compound & case & theory & result & lab value \\
\hline
stannite-type Cu$_{2}$MnSnS$_{4}$ & +1.5% (110) biaxial strain & AM05 & magnetization M 0.6 μB/atom & unstrained Cu2MnSnS4 (I-42m): saturation moment per atom 0.5875 μB (in a saturating field, 1.4 K, vibrating-sample magnetometry) \\
WC-type MoP & - & AM05 & average DOS within approximately ±0.4 eV of the Fermi level 0.415 states/eV per atom & - \\